First-principles data

| compound | symmetry | system | method | remark | volume [A^3/atom] | observed |
|---|---|---|---|---|---|---|
| W3Mo2Si10 | C2/m | -1% uniaxial strain along [001] | DFT (PBEsol) | - | 13.3 | - |
| Ni7Ge2Si2 | P3m1, no. 156 | at 2 GPa | PET-OMat-S (machine-learned potential) | - | 11.9 | - |
| Li3SrScTe4 | P-43m, no. 215 | - | DFT (LDA) | - | 32.0 | - |
| MnCoNi6 | P4/mmm, no. 123 | - | DFT (PBE) | - | 11.2 | - |
| SrZnSeTe | R3m, no. 160 | - | MACE-MPA-0 (machine-learned potential) | - | 27.9 | - |
| cubic perovskite thallium manganese trifluoride | - | - | DFT (PBEsol) | not the ground state | 15.2 | - |
| La2AgInSb4 | P-4m2 | at 6 GPa | DFT (PBEsol) | - | 24.8 | - |
| In3Au2CuSn6 | P-3m1 | - | revPBE | - | 27.4 | - |
| cubic SrTiO3 | Pm-3m | -1.2% uniaxial strain along [111] | DFT (PBEsol) | - | 11.8 | unstrained SrTiO3 (Pm-3m): volume 11.91 Å³/atom (diffraction) |
| rock-salt silver monochloride | Fm-3m, no. 225 | -1.5% uniaxial strain along [001] | r²SCAN+D4 | - | 20.9 | unstrained AgCl (Fm-3m): volume 21.33 Å³/atom (diffraction) |
| tetragonal caesium superoxide | I4/mmm, no. 139 | - | DFT (r2SCAN) | - | 23.1 | volume 24.55 Å³/atom (diffraction) |
| MoTi3Si2Ge2 | Pmm2 | - | DFT (r2SCAN) | - | 15.4 | - |